First-principles data

orthorhombic Zn₃HgCdS₅ (Imm2, #44) by DD-RSH-CAM => calculated direct gap Eg,dir 2.634 eV
chalcopyrite copper aluminium diselenide, uniaxial strain ∥ [110]: +2.25% by LC-ωPBE => calculated direct gap Eg,dir 7.123 eV, total energy per atom referenced to zero strain 2.912 meV atom⁻¹, uniaxial normal stress (compression negative) 1.951 GPa; vs experiment: unstrained CuAlSe2 (I-42d): band gap = 2.67 eV (295 K)
tetragonal zinc gallium sulfide (P4̄2m, #111) by r²SCAN => calculated direct gap Eg,dir 2.545 eV
trigonal Zn₂CdSe₃ (P31m, #157) by r2SCAN+D3(BJ) => calculated direct gap Eg,dir 1.526 eV
trigonal ordered ZnSe₀.₃₇₅Te₀.₆₂₅ (P3m1, #156) by MGGAC => calculated direct gap Eg,dir 1.746 eV
tetragonal SnGa₄Sb₂Te (I4̄2m, #121) by HSE => calculated direct gap Eg,dir 0.687 eV
tetragonal ordered In₀.₂Al₀.₈Sb (I4̄, #82) by DD-r2SCANH => calculated direct gap Eg,dir 1.979 eV
rhombohedral Zn₂Cd₂SSe₃ (R3m, #160) by evGW0@r2SCAN => calculated direct gap Eg,dir 1.774 eV
zinc-blende magnesium selenide (F4̄3m, #216), +2.25% (111) biaxial strain by GW (G₀W₀@HSE06) => calculated direct gap Eg,dir 4.327 eV; vs experiment: unstrained MgSe (zinc blende, F-43m): band gap = 4.05 eV (300 K)
wurtzite gallium(III) phosphide, +3.6% (101̄0) biaxial strain by SCAN0 => calculated direct gap Eg,dir 2.822 eV; vs experiment: GaP (P63mc): band gap = 2.19 eV (nanostructure, film, 10 K, photoluminescence excitation)
CoPS (Pmn21) by TM => calculated direct gap Eg,dir 0.951 eV
hexagonal cadmium(II) telluride, under 8 GPa by GLLB-SC => calculated direct gap Eg,dir 1.925 eV; vs experiment: CdTe (P63mc): band gap = 1.47 eV (film, UV-Vis absorption)
orthorhombic ordered SnS₁.₅Se₀.₅ (Imm2, #44) by HSE => calculated direct gap Eg,dir 1.585 eV
β-GaS (P63/mmc), +0.75% uniaxial strain along [0001] by DD-r2SCANH => calculated direct gap Eg,dir 3.198 eV; vs experiment: unstrained GaS (hexagonal, P63/mmc): smallest direct gap = 3.05 eV
orthorhombic GeSiC (Imm2, #44), [100] axis strained by +3%, remaining dimensions unchanged by HSE (remark: doubtful) => calculated direct gap Eg,dir 0.443 eV
RbCa2Cl5 (Immm), at 6 GPa by HSE => calculated direct gap Eg,dir 6.031 eV
orthorhombic PtSnO₄ (Cmmm, #65) by HSE => calculated direct gap Eg,dir 1.408 eV
GaAl2N3 (I4/mmm), at 20 GPa by HSE => calculated direct gap Eg,dir 5.714 eV; vs experiment: GaAl2N3 (alloy, P63mc): band gap = 4.87 eV (film, optical transmittance and reflectance)
monoclinic AlInSc₂N₄ (P2/m, #10), uniaxial strain ∥ [100]: +3.6% by DD-RSH-CAM => calculated direct gap Eg,dir 2.944 eV
monoclinic sodium hydroselenide (P2₁/m, #11) by r2SCAN+D3(BJ) => calculated direct gap Eg,dir 3.310 eV
monoclinic Cd₂SnTl₂Te₄ (C2/m, #12) by GGA-PBEsol => calculated direct gap Eg,dir 0.909 eV
tetragonal Zn₂CdMgSe₄ (P4̄2m, #111) by GW (G₀W₀@HSE06) => calculated direct gap Eg,dir 2.884 eV
AgSbO2 (Pnma) by BLYP => calculated direct gap Eg,dir 1.526 eV
monoclinic NbTaY₂Se₈ (C2, #5) by HSE => calculated direct gap Eg,dir 0.774 eV
rhombohedral TlNa₂PBr₆ (R3̄, #148) by GGA-PBEsol => calculated direct gap Eg,dir 1.784 eV
cotunnite hafnium dioxide, uniaxial strain ∥ [010]: -3% by GLLB-SC => calculated direct gap Eg,dir 5.542 eV; vs experiment: unstrained HfO2 (phase not stated): smallest direct gap = 5.9 eV
alpha-germanium monotelluride, +1% (0001) biaxial strain by DD-r2SCANH => calculated direct gap Eg,dir 0.942 eV
tetragonal AgSr₂LiO₄ (P4/mmm, #123) by AM05 => calculated direct gap Eg,dir 0.632 eV
alpha-cadmium(II) sulfate, under 8 GPa by M06-SX => calculated direct gap Eg,dir 6.739 eV
CaZn2SSe2 (I-4m2) by DD-r2SCANH => calculated direct gap Eg,dir 3.265 eV
NaCl-type caesium fluoride, uniaxial strain ∥ [001]: +1.6% by r²SCAN => calculated direct gap Eg,dir 6.174 eV
trigonal Zn₂MgSe₃ (P3m1, #156) by HSE => calculated direct gap Eg,dir 2.638 eV